{"formula": "NaYCo₄O₈", "sg": "F-43m, No. 216", "xc": "DFT-r2SCAN", "lattice constant a [Å]": 8.365, "density [g/cm³]": 5.398, "mean distance to the nearest neighbour [Å]": 1.953, "shortest distance from Y to its first shell of neighbours [Å]": 2.100, "longest distance from Y to its first shell of neighbours [Å]": 2.100}
{"formula": "TaNbWRu₃", "sg": "P4mm, No. 99", "xc": "DFT-r2SCAN", "lattice constant a [Å]": 2.990, "lattice constant c [Å]": 10.47, "density [g/cm³]": 13.49, "mean distance to the nearest neighbour [Å]": 2.681}
{"formula": "C3H5AuClN", "sg": "P21/m", "case": "at 2 GPa", "xc": "HSE06+D3", "lattice constant a [Å]": 4.141, "lattice constant b [Å]": 6.050, "lattice constant c [Å]": 9.886, "density [g/cm³]": 3.872, "mean distance to the nearest neighbour [Å]": 1.283, "shortest distance from C to its first shell of neighbours [Å]": 1.087, "experimental value": "C3H5AuClN (P21/m): a = 4.463, b = 6.301, c = 10.063 Å (single crystal, 203 K, single-crystal X-ray diffraction, on the paper's own axes)"}
{"formula": "tetragonal BaCoS2", "sg": "P4/nmm", "xc": "DFT-r2SCAN", "lattice constant a [Å]": 4.477, "lattice constant c [Å]": 8.975, "density [g/cm³]": 4.808, "mean distance to the nearest neighbour [Å]": 2.526, "experimental value": "a = 4.568, c = 8.942 Å (diffraction)"}